Calculated properties

Compound  Space group  Case  Functional  Volume [Å³ per atom]  experimental value
HfSnGe2O8  I-4, No. 82  -  MACE-MPA-0+D3(BJ) (machine-learned potential)  10.5  -
2H-WSe2  P63/mmc, No. 194  -  PBE+D3(BJ)  19.9  volume = 20.26 Å³/atom (diffraction)
zincblende GaP  F-43m, No. 216  -  PET-OMat-S (machine-learned potential)  20.9  volume = 20.24 Å³/atom (diffraction)
InVO4  Cmmm, No. 65  under an applied pressure of 15 GPa  MACE-MPA-0 (machine-learned potential)  10.9  InVO4 (Cmcm) at ambient pressure: volume = 13.53 Å³/atom (diffraction)
Ni3Fe  C2/m  +1% biaxial strain in the (001) plane  revPBE  11.5  unstrained Ni3Fe (Pm-3m): volume = 11.14 Å³/atom (diffraction)
LiInO2  I41/amd, No. 141  -2.4% biaxial strain parallel to (001)  PET-MAD-S 1.6 (machine-learned potential)  10.9  -
cubic K3Sb  Fm-3m, No. 225  -  DFT-LDA  34.3  volume = 38.29 Å³/atom (diffraction)
CsLuS2  P63/mmc, No. 194  -  PW91  27.8  -
beta-Sn  -  -  DFT (PBE)  28.4  volume = 27.05 Å³/atom (diffraction)
CsCl-type NiAl  -  under an applied pressure of 3 GPa  DFT (PBEsol)  11.5  NiAl (Pm-3m) at ambient pressure: volume = 11.96 Å³/atom (diffraction)
Hf2Zr5CN6  Cm  +2.4% biaxial strain in the (001) plane  PET-OMat-S (machine-learned potential)  12.5  -
TiS3  P21/m, No. 11  -0.75% biaxial strain parallel to (001)  PET-MAD-S 1.6+D3(BJ) (machine-learned potential)  18.2  unstrained TiS3 (P21/m): volume = 18.12 Å³/atom (293 K, diffraction)